orthorhombic Na$_{2}$Ni$_{3}$Ge$_{5}$ (Ibam, no. 72) by r2SCAN+rVV10 → modulus of elasticity in shear 39 GPa, tensile modulus 102 GPa
tetragonal Tb$_{2}$Pd$_{2}$Pb (P4/mbm, no. 127) by r2SCAN (remark: 4f moments left out) → total magnetic moment per atom 0.00 μ_B/atom
MgMo2O7 (Pa-3) by r2SCAN → average volume per atom 17.8 Å^3/atom [observed: MgMo2O7 (P21/c): volume = 15.68 Å³/atom (diffraction)]
(100) orthorhombic Li$_{2}$CuO$_{2}$ surface (Immm, no. 71) by r2SCAN+U → surface energy 0.72 J/m^2
tetragonal SrIr$_{2}$As$_{2}$ (I4/mmm, no. 139) by r2SCAN+rVV10 → formation energy -0.68 eV atom⁻¹
NiRu3 (P63/mmc), (10-11) surface, no spin by r2SCAN → E$_{vac}$ − E$_{F}$ 4.67 eV
monoclinic MgV$_{2}$O$_{6}$ (C2/c, no. 15) by r2SCAN → average volume per atom 13.5 Å^3/atom [observed: MgV2O6 (C2/m): volume = 11.28 Å³/atom (diffraction)]
Hf5Ti11O32 (I-4m2) by r2SCAN+rVV10 → formation energy -3.49 eV atom⁻¹
Nb2ReRuAu2 (P4mm) by r2SCAN → formation energy -0.04 eV atom⁻¹
rhombohedral NaTi$_{4}$Ta$_{5}$C$_{8}$Sb$_{2}$ (R-3m, no. 166) by r2SCAN → total magnetic moment per atom 0.00 μ_B/atom
rhombohedral Ta$_{3}$C$_{2}$ (R3m, no. 160) by r2SCAN → bulk elastic modulus 285 GPa
Fe3Co5NiGaSi2 (Pmn21) by r2SCAN → total magnetic moment per atom 1.44 μ_B/atom
CsCl-type NiGa by revTPSS → formation energy -0.45 eV atom⁻¹ [observed: formation enthalpy = -89.81 kJ/mol (powder, 298 K, direct synthesis calorimetry)]
orthorhombic RbBa$_{2}$TaNb$_{2}$O$_{10}$ (Cmcm, no. 63) by r2SCAN → mass density 5.79 g/cm^3, cohesive energy per atom 6.40 eV atom⁻¹
cubic AlH$_{3}$ (Fd-3m, no. 227) by HSE06 → formation energy -0.05 eV atom⁻¹ [observed: formation enthalpy = -7.99 kJ/mol (by differential scanning calorimetry)]
NaCa2LaFe2O6(TeO3) (P21) by r2SCAN → average volume per atom 14.0 Å^3/atom